## GdFeO3-type BaZrS$_3$, (001) surface plane, d$_{slab}$ = 13.9 Å
HSE06@PBE results
calculated bandgap: 2.09 eV
observed: bulk BaZrS3 (Pnma): band gap 1.78 eV (powder, diffuse reflectance)

## C15 HfV2 [Fd-3m], neutral V-on-Hf antisite, 24-atom cell, V-rich
GGA-PBEsol results
E$_f$: 0.54 eV

## MnP-type NiSi [Pnma], (100) surface, 13.0 Å film
revPBE results
workfunction: 4.76 eV
observed: NiSi (Pnma): work function 4.7 eV

## ZrN [I4/mmm, no. 139], ε$_{biaxial}$ = -3%, strain plane (001)
r²SCAN results
electronic DOS in a window of about ±0.4 eV centered on the Fermi energy: 0.302 states/eV per atom

## MgS [P6$_3$mc, no. 186], (10-10) surface plane, d$_{slab}$ = 3.5 Å
PET-OMat-S (machine-learned potential) results
surface energy σ: 0.72 J/m^2

## trigonal BaSi$_2$, neutral Si interstitial ($\mathrm{Si_{i}}$), 54 atoms/cell
GGA-PBE results
electronic DOS in a window of about ±0.4 eV centered on the Fermi energy: 0.365 states/eV per atom

## Pb$_2$CGe [R3m, no. 160], (11-20) surface plane, d$_{slab}$ = 4.0 Å
GGA-PBE results
EA: 3.91 eV

## MgSb$_2$ [P2$_1$/m, no. 11], (010) surface plane, d$_{slab}$ = 4.0 Å
GGA-PBEsol results
electronic DOS in a window of about ±0.2 eV centered on the Fermi energy: 0.452 states/eV per atom

## SnGe$_{10}$Si [Pm, no. 6], neutral Ge interstitial ($\mathrm{Ge_{i}}$), 24-atom cell, chemical potentials of the pure elements
PBEsol+D3(BJ) results
remark: doubtful: it includes the strain energy of another functional's geometry
E$_f$: 2.21 eV

## Sc$_4$GaN$_5$ [C2/m, no. 12], (110) surface plane, d$_{slab}$ = 11.9 Å
GGA-PBE results
ionization potential: 3.51 eV

## YNbO$_4$ [P2/c, no. 13]
GGA-PBEsol results
directionally averaged hole effective mass (harmonic mean): 1.701 m_0
shear modulus (VRH average): 69.88 GPa
polycrystalline Young's modulus (Hill): 183.1 GPa
ν$_{VRH}$: 0.310
v$_L$ (polycrystal): 6.698 km/s

## LaCI, neutral C vacancy in a sheet, 24-atom cell
GGA-PBEsol results
workfunction: 4.60 eV